Simulation summary

In the lab, unstrained PbO (P4/nmm) shows a smallest direct gap of 2.84 eV (300 K, optical absorption). Within CAM-B3LYP, β-lead monoxide (uniaxial strain ε = -1.6% along [001]) is found to have a calculated smallest direct gap of 6.294 eV.
Within PBEsol+DMFT, Mo2VReTe8 (Imm2) (+2% biaxial strain in the (010) plane) is found to have a largest lasting moment of a d shell in the paramagnet of 0.098 μB and a largest instantaneous moment of a d shell of 1.940 μB.
the barium lanthanum tantalum oxide Ba$_2$LaTaO$_6$ (P2$_1$/c) (biaxial ε$_∥$ = -1.2%, (010) plane) was studied in PET-MAD-S 1.6 (machine-learned potential), where its volume equals 16.0 Å³/atom.
Ti2NiSi2 (P4/mbm) was studied in DFT-LDA, where its formation energy equals -0.83 eV/atom.
Within HSE06 hybrid DFT, BaSrScSbO6 (R3) is found to have a volume of 13.5 Å³/atom.
Within vdW-DF2, the cesium neptunium silver sulfide CsNpAgS$_3$ (Cmcm) (biaxial ε$_∥$ = +2.4%, (001) plane) is found to have a magnetic moment of 0.50 μB/atom.
C$_6$H$_{10}$O$_3$ (P3$_2$) (P = 6 GPa) was studied in rVV10, where its calculated band gap equals 4.21 eV.
Rh$_2$CuAl intermetallic (P2/m) was studied in MACE-MPA-0 (machine-learned potential), where its volume equals 13.6 Å³/atom.
Within optPBE-vdW, the lutetium chromium oxide LuCrO$_4$ (I4$_1$/amd) (AFM, alternating (001) planes) is found to have a density of states within about 0.4 eV of the Fermi level of 0.439 states/eV per atom and a largest spin moment on one atom of 0.817 μB.
Within r2SCAN meta-GGA, ScTaPd6 (P4/mmm) is found to have a density of states within about 0.4 eV of the Fermi level of 0.438 states/eV per atom.
Within DFT (PBEsol), RaSrCaFeO$_6$ (F$\bar{4}$3m) is found to have a density of states within about 0.2 eV of the Fermi level of 0.459 states/eV per atom, a spin polarisation near the Fermi level of -82.60 %, a shear modulus (Hill average) of 43.14 GPa, a Young's modulus (Hill average) of 115.6 GPa, an elastic constant C11 of 227.7 GPa and an elastic constant C12 of 65.89 GPa.
Within r2SCAN meta-GGA, the palladium indium tin antimonide Pd$_4$InSn$_2$Sb (I4/mmm) (remark: doubtful) is found to have a density of states within about 0.2 eV of the Fermi level of 0.550 states/eV per atom.